formula & space group & system & functional & remark & result & experiment \\
\hline
monoclinic Mn$_2$O(BO$_3$) & No. 14 & - & r2SCAN+U & - & theoretical density 4.25 g/cm3; energy relative to competing phases -9 meV atom⁻¹ & - \\
rhombohedral Mg$_3$Pd$_4$Bi & No. 166 & - & r2SCAN+rVV10 & - & atomic volume 16.8 Å³ per atom & - \\
tetragonal La$_2$SbO & No. 129 & - & linear response in r2SCAN & - & electron-phonon mass enhancement parameter λ 0.44 & - \\
tetragonal HfWO$_4$ & No. 141 & - & r2SCAN+U & - & formation energy -2.90 eV/atom & - \\
orthorhombic perovskite TbRhO$_3$ & - & - & HSE06 & 4f levels left out & calculated direct band gap 2.58 eV & - \\
ilmenite-type lithium niobate & No. 148 & - & optB86b-vdW & - & atomic volume 11.1 Å³ per atom & volume 11.26 Å³/atom (diffraction) \\
M'-yttrium tantalate & No. 13 & - & r²SCAN & - & net magnetization 0.00 μB/atom & - \\
trigonal Mg$_2$Ga$_2$S$_5$ & No. 164 & - & Meep, on r2SCAN+rVV10 with the gap of HSE06 & - & wire-grid ER (193 nm) 32.2 dB; optical transmittance of the wire grid at a wavelength of 193 nm 23 % & - \\
monoclinic CaGd$_2$Te$_4$ & No. 12 & - & HSE06 & - & calculated direct band gap 1.85 eV; calculated band gap with SOC 1.28 eV & - \\
elpasolite cesium sodium bismuth chloride & - & - & r2SCAN+rVV10, without spin-orbit coupling, over all directions & - & electron effective mass m* 0.66 mₑ & - \\
monoclinic Sc$_4$Zn & No. 12 & wavelength: 633, thickness: 10 & r2SCAN, for the best-conducting or the mean polarisation & above a zero of ε1 at 0.13 eV that is too damped to count & lowest plasmon energy for the most conductive or the average polarisation 13.17 eV & - \\
hexagonal MnCuGa & No. 194 & - & r2SCAN+rVV10 & - & net magnetization 0.00 μB/atom & - \\
chalcopyrite copper gallium diselenide & - & temperature: 300 & Boltzmann equation in r2SCAN+rVV10 & - & average lattice thermal conductivity at room temperature from the Boltzmann transport equation with r2SCAN 9.28 W/(m·K); smallest principal value of the lattice thermal conductivity tensor at room temperature from the Boltzmann transport equation with r²SCAN 9.08 W/(m·K); κ$_L$,max/κ$_L$,min at room temperature (r2SCAN, BTE) 1.07; r2SCAN+vdW average phonon linewidth-to-frequency ratio at room temperature 1.7 % & - \\
trigonal Ba$_2$TeCl$_2$ & No. 164 & - & HSE06 & - & calculated direct band gap 4.02 eV & - \\
rhombohedral Mg$_3$MoO$_6$ & No. 146 & - & r2SCANh, of the electrons alone, at long wavelengths & - & birefringence δ 0.026; optical refractive index 2.003 & - \\
InNb3O9 & Pc & - & r2SCAN+rVV10 & - & pressure derivative of the average refractive index (dn/dP) 8.47 10⁻³ per GPa; maximum stress-optic coefficient 20.7 per TPa; maximum acousto-optical figure of merit n⁶p²/(ρv³) for longitudinal sound waves 44.60 10⁻¹⁵ s³/kg; maximum n⁷p²/(ρv) for Brillouin scattering 1212.9 10⁻⁹ m² s/kg & - \\
HfGeO4 & I41/amd & - & r²SCAN & with a line 66% as strong at 276 cm⁻¹ & dominant Raman peak position (120–400 cm⁻¹ window) 395 cm⁻¹ & - \\
thortveitite-type indium germanate & - & - & HSE06 with spin-orbit coupling where it matters, over all directions & - & electron effective mass m* 0.29 mₑ & - \\
triclinic tetratitanium heptoxide & No. 2 & - & r²SCAN & - & shear modulus 88 GPa; Young's modulus 229 GPa & - \\
hexagonal lithium borocarbide & No. 194 & - & first-order quasi-harmonic phonons in HSE06 (with r2SCAN's k-mesh correction) & - & HSE06 volume at room temperature including vibrational effects 7.68 Å³ per atom; fraction of the positive expansion contribution compensated by NTE modes (mode Grüneisen parameter γ$_i$ < 0) at room temperature, calculated with HSE06 0.00 % & - \\
trigonal Sr$_5$Nb$_4$O$_{15}$ & No. 164 & - & MPB, on r2SCAN with the gap of HSE06 & - & minimum waveguide pitch (two guides, λ = 450 nm) 679 nm & - \\
Ag2InGaTe2Se2 & C2 & - & r2SCAN+rVV10 & - & theoretical density 5.85 g/cm3; energy relative to competing phases 23 meV atom⁻¹; cohesive energy E$_c$ 3.18 eV/atom & - \\
CaCo2Si2 & I4/mmm & (001) surface, no spin & r²SCAN & - & γ$_{surf}$ 1.42 J m⁻² & - \\
Sc3Te2S2 & C2/m & - & r²SCAN & - & formation energy -1.79 eV/atom & - \\
orthorhombic CuIrO$_4$ & No. 65 & double counting: fixed, bands: r2scan, kelvin: 600 & r2SCAN+DMFT at 600 K with a fixed double counting & - & relative resistivity variation (assumed scattering rate 1/τ → 0.1/τ) 76 % & - \\
hexagonal Ca$_4$Mg$_3$H$_{14}$ & No. 189 & - & DD-r2SCANH & - & calculated E$_{gap}$ 5.27 eV & - \\
GeSb4S7 & P-3m1 & - & r2SCAN+rVV10 & - & bulk modulus B$_0$ 39 GPa & - \\
tetragonal MgHgSn$_2$P$_4$ & No. 82 & (110) facet & r2SCAN+rVV10 & - & γ$_{surf}$ 0.82 J m⁻² & - \\
antiperovskite Mn3NiN & Pm-3m & - & r²SCAN & - & theoretical density 6.75 g/cm3; energy relative to competing phases 53 meV atom⁻¹; cohesive energy E$_c$ 4.19 eV/atom; DOS at E$_F$ 0.56 per eV per atom & - \\
Hg2CdO2(SO4) & P-1 & - & r2SCAN+rVV10 & - & shear modulus 16 GPa; Young's modulus 45 GPa & - \\
trigonal BaSr$_2$MgSi$_2$O$_8$ & No. 164 & - & evGW0 from r2SCAN & - & minimum vertical QP gap in eigenvalue-only self-consistent GW with fixed W (evGW0) 8.43 eV & - \\
CuCdGaS3 & Cc & (11-1) surface & r2SCAN+rVV10 & - & γ$_{surf}$ 0.74 J m⁻² & - \\